Computed values

We ran r2SCAN+U on Ti2VO4 (C2/m) and found that its mean linear thermal expansion at 300 K in the full quasi-harmonic approximation by r2SCAN+U is 6.0 10⁻⁶/K and its share of the positive part of the expansion at 300 K that modes with a negative Grüneisen parameter cancel, by r2SCAN+U is 3 %.
When murdochite-type Ni6MnO8 (Fm-3m, #225) is calculated with r2SCAN+U, the mean linear thermal expansion at 300 K in the full quasi-harmonic approximation by r2SCAN+U is 9.4 10⁻⁶/K and the share of the positive part of the expansion at 300 K that modes with a negative Grüneisen parameter cancel, by r2SCAN+U is 0.00 %.
When Cr2MoO6 (P42/mnm) is calculated with r2SCAN+U, the mean linear thermal expansion at 300 K in the full quasi-harmonic approximation by r2SCAN+U is 4.4 10⁻⁶/K and the share of the positive part of the expansion at 300 K that modes with a negative Grüneisen parameter cancel, by r2SCAN+U is 0.00 %.
When V2O3 (C2/c) is calculated with r2SCAN+U, the mean linear thermal expansion at 300 K in the full quasi-harmonic approximation by r2SCAN+U is 5.2 10⁻⁶/K and the share of the positive part of the expansion at 300 K that modes with a negative Grüneisen parameter cancel, by r2SCAN+U is 2 %. In the lab, V2O3 (R-3c) shows a linear thermal expansion coefficient of -8.6 10⁻⁶/K (along c, 295 K, literature value).
When Ti3V2O9 (C2/c, #15) is calculated with r2SCAN+U, the mean linear thermal expansion at 300 K in the full quasi-harmonic approximation by r2SCAN+U is 6.9 10⁻⁶/K and the share of the positive part of the expansion at 300 K that modes with a negative Grüneisen parameter cancel, by r2SCAN+U is 1 %.
When FeCrTeO6 (P42nm, #102) is calculated with r2SCAN+U, the mean linear thermal expansion at 300 K in the full quasi-harmonic approximation by r2SCAN+U is 4.8 10⁻⁶/K and the share of the positive part of the expansion at 300 K that modes with a negative Grüneisen parameter cancel, by r2SCAN+U is 0.00 %.